Sn₂Ag₃Cu₃ (P4mm, no. 99) was studied in GGA-PBE (remark: doubtful), where its density of states within about 0.2 eV of the Fermi energy equals 0.336 states/eV per atom.

NiCoSrBaO₅ (Pmmm, no. 47) was studied in r²SCAN, where its density of states within about 0.2 eV of the Fermi energy equals 0.644 states/eV per atom, its degree of spin polarisation around EF equals -85.67 % and its largest atomic spin magnetic moment equals 2.677 μ_B.

Within GGA-PBEsol, CoMnS₂ (R3̄m, no. 166) is found to have a density of states within about 0.2 eV of the Fermi energy of 0.720 states/eV per atom, a ⟨vF⟩ of 3.215 10⁵ m/s, a degree of spin polarisation around EF of -46.01 % and a largest atomic spin magnetic moment of 3.759 μ_B.

dimanganese antimonide (P4/nmm, no. 129) (shear strain of +2.25% between the [001] and [110] directions) was studied in GGA-PBE (remark: not the ground state), where its density of states within about 0.2 eV of the Fermi energy equals 0.898 states/eV per atom, its degree of spin polarisation around EF equals -17.50 % and its largest atomic spin magnetic moment equals 2.894 μ_B. Experiment gives unstrained Mn2Sb (Cu2Sb type, P4/nmm) an ordered moment of 3.9 μB (for Mn, Mn2 site, antiparallel to Mn1).

CaPd₅Se (P4/mmm, no. 123) was studied in DFT-LDA, where its density of states within about 0.2 eV of the Fermi energy equals 0.353 states/eV per atom.

Within GGA-PBE, Tl₂Sr₂NP (Pmmm, no. 47) (at 1 GPa) is found to have a density of states within about 0.2 eV of the Fermi energy of 0.464 states/eV per atom.

NbSSe (P6₃mc, no. 186) (at 1 GPa) was studied in r²SCAN, where its density of states within about 0.2 eV of the Fermi energy equals 0.913 states/eV per atom.

Within GGA-PBE, V₂TaN₃ (P3̄m1, no. 164) is found to have a density of states within about 0.2 eV of the Fermi energy of 0.714 states/eV per atom.

Within GGA-PBEsol, Pt₂GeSi (Pmm2, no. 25) (lattice parameters set to Ni₂GeSi values) is found to have a density of states within about 0.2 eV of the Fermi energy of 0.385 states/eV per atom and a ⟨vF⟩ of 6.891 10⁵ m/s.

Within GGA-PBE, TaRuIrCo (Pmmm) is found to have a density of states within about 0.2 eV of the Fermi energy of 0.846 states/eV per atom and a ⟨vF⟩ of 3.866 10⁵ m/s.

Within GGA-PBE, Zn₂CaSi₂ (P4/nmm, no. 129) is found to have a density of states within about 0.2 eV of the Fermi energy of 0.210 states/eV per atom.

niobium(III) nitride (P6₃mc, no. 186) was studied in GGA-PBEsol, where its density of states within about 0.2 eV of the Fermi energy equals 0.290 states/eV per atom and its ⟨vF⟩ equals 3.307 10⁵ m/s.

Within r²SCAN+rVV10, Cu₄Au₃ (Imm2, no. 44) ((001)-plane biaxial strain: +2%) is found to have a density of states within about 0.2 eV of the Fermi energy of 0.273 states/eV per atom.

ScLa₃ (Imm2, no. 44) (under uniaxial strain of -2.4% in the [010] direction) was studied in r²SCAN (remark: doubtful: the average over energy may be far from the value at the Fermi level itself, and can even change the other way), where its density of states within about 0.2 eV of the Fermi energy equals 1.660 states/eV per atom.

Within DFT-LDA, NdRh3C (Pm-3m) (remark: doubtful) is found to have a density of states within about 0.2 eV of the Fermi energy of 2.792 states/eV per atom.

Within GGA-PBEsol, Ni₄Pt₂RuCo (Pmmm, no. 47) is found to have a density of states within about 0.2 eV of the Fermi energy of 1.466 states/eV per atom, a degree of spin polarisation around EF of -29.05 % and a largest atomic spin magnetic moment of 1.704 μ_B.

Within GGA-PBE, AuTe₂Cl (Cmcm, no. 63) (at 0.5 GPa) (remark: doubtful) is found to have a density of states within about 0.2 eV of the Fermi energy of 0.100 states/eV per atom.

Sn₂AsI (R3̄m, no. 166) was studied in GGA-PBE (remark: doubtful), where its density of states within about 0.2 eV of the Fermi energy equals 0.125 states/eV per atom.

Pt₇Li (Fm3̄m, no. 225) was studied in GGA-PBE, where its density of states within about 0.2 eV of the Fermi energy equals 1.131 states/eV per atom.

fcc elemental sodium was studied in AM05, where its density of states within about 0.2 eV of the Fermi energy equals 0.462 states/eV per atom, its ⟨vF⟩ equals 10.57 10⁵ m/s, its Drude ħω_p (rms average over x, y and z) equals 6.023 eV and its direction-averaged ρλ equals 13.97 10⁻¹⁶ Ω m². When Na (Im-3m) is measured, the plasma energy is 5.7 eV (by fitting optical data).

Within PBE+D3(BJ), AgInOSe (Pmm2) is found to have a density of states within about 0.2 eV of the Fermi energy of 0.226 states/eV per atom and a ⟨vF⟩ of 4.083 10⁵ m/s.

Within vdW-DF, Sn₄Ni (Ccce, no. 68) (remark: doubtful) is found to have a density of states within about 0.2 eV of the Fermi energy of 0.456 states/eV per atom.

Within GGA-PBEsol, HgZnTe₂ (P4/mmm, no. 123) is found to have a density of states within about 0.2 eV of the Fermi energy of 0.413 states/eV per atom and a ⟨vF⟩ of 8.495 10⁵ m/s.

Within DFT-LDA, BC8 germanium (at 8 GPa) is found to have a density of states within about 0.2 eV of the Fermi energy of 0.199 states/eV per atom.